Simulation summary

| crystal | symmetry | system | observed | theory | volume per atom [Å^3/atom] |
|---|---|---|---|---|---|
| barium copper sulfide (BaCu₄S₄) | P-3m1, trigonal | - | - | r2SCAN+rVV10 | 17.9 |
| Sm3AlS6 | Cmc21 | - | - | r2SCAN | 24.0 |
| SrMo2O4(PO4)2 | P21/c | - | - | r2SCAN | 13.0 |
| hafnium telluride (HfTe₄) | P2₁/m, monoclinic | - | - | HSE06 | 37.1 |
| silver indium tin sulfide (AgInSnS₄) | P4₁22, tetragonal | - | - | r2SCAN | 22.6 |
| Li2SrHfF8 | I-4 | no spin | - | r2SCAN+U | 12.1 |
| Na5YO4 | Pbca | - | - | HSE06 | 15.8 |
| magnesium manganese fluoride (Mg₂MnF₆) | P4₂/mnm, tetragonal | - | - | r2SCAN | 11.6 |
| 1T-TiS2 | P-3m1 | - | volume 18.96 Å³/atom (diffraction) | rev-vdW-DF2 | 18.8 |
| LiLuTe2 | P3m1 | - | - | r2SCAN | 30.4 |
| lithium bichromate (Li₂Cr₂O₇) | C2/c, monoclinic | - | - | r2SCAN | 12.9 |
| intermetallic TaMo | Cmmm, orthorhombic | - | - | r2SCAN | 16.7 |
| matlockite-type BaBrF | P4/nmm | - | volume 25.20 Å³/atom (diffraction) | HSE06 | 25.7 |
| Na₄Fe(As₃O₉)₂·4H₂O | P-1, triclinic | - | - | r2SCAN+U | 11.9 |
| Y3GeTe2 | Immm | - | - | r2SCAN+rVV10 | 28.0 |
| intermetallic MgCoNi | Cmcm, orthorhombic | - | - | r2SCAN | 13.1 |